DFT results

| Crystal | Space group | Case | Theory | Result | lab value |
|---|---|---|---|---|---|
| chlorotrifluorosilane | P21, No. 4 | - | hybrid DFT (HSE06) | theoretical VBM–CBM gap 8.06 eV | - |
| Hf2TiN2 | C2/m | (101) surface | DFT (r2SCAN) | surface formation energy 2.02 J/m² | - |
| N5ScTi4 | Immm, No. 71 | - | r2SCAN+DMFT at 600 K, paramagnetic | m*/m_band (DMFT) 1.18; linear specific-heat coefficient γ (DMFT, per f.u.) 9.8 mJ/(mol K²); DMFT local moment μ_loc (instantaneous) 1.41 μ_B; DMFT persistent local moment 0.08 μ_B; DMFT spectral gap in the paramagnetic state 0.0 eV | - |
| AsMnRh | P-62m, No. 189 | - | DFT (r2SCAN) | atomic volume 15.0 A^3/atom | volume 15.02 Å³/atom (diffraction) |
| rocksalt scandium monosulfide | - | - | DFT (r2SCAN) | crystal density 3.62 g/cm³; crystal binding energy relative to isolated atoms 5.60 eV per atom; DOS at EF 0.512 per eV per atom | density 3.59 g/cm³ (pycnometry) |
| β-AuTi3 (100) | Pm-3n, No. 223 | - | DFT (PBEsol) | surface formation energy 2.28 J/m² | - |
| half-Heusler RuSbV | - | - | hybrid DFT (HSE06) | theoretical smallest direct band-gap energy Eg,dir 1.74 eV | - |
| C6N6O3 | P21, No. 4 | - | r2SCAN+D4 | crystal density 1.75 g/cm³; formation energy with respect to competing phases 742 meV/atom | - |
| Ca2FeIrO6 | P21/c | - | r2SCANh | theoretical smallest direct band-gap energy Eg,dir 1.17 eV; crystal density 6.25 g/cm³; formation energy with respect to competing phases 0 meV/atom | - |
| BKLi2O3 | Pnma, No. 62 | - | DFT (r2SCAN) | atomic volume 11.6 A^3/atom | volume 11.82 Å³/atom (diffraction) |
| ThRuSi3 | I4mm | - | DFT (r2SCAN) | formation enthalpy -0.75 eV per atom | - |
| Y2CuSe | Cmcm | - | the RPA on the bulk modulus (on r2SCAN's orbitals) | bulk modulus K calculated within the RPA 79.4 GPa | - |
| Ca2Cu2Sn | C2/c, No. 15 | - | DFT (r2SCAN) | formation enthalpy -0.39 eV per atom | - |
| GeO8Ti3 (111) | C222, No. 21 | - | r2SCAN+U | surface formation energy 0.86 J/m² | - |
| double perovskite Dy2MnNiO6 | - | transition: Curie | HSE06 fit to orders, Monte Carlo | Curie temperature from HSE06 energy mapping 107 K | - |
| Ag2S2Sr | P-3m1, No. 164 | - | AFQMC on cohesion (against r2SCAN) | auxiliary-field quantum Monte Carlo correction to the cohesive energy -0.05 eV per atom | - |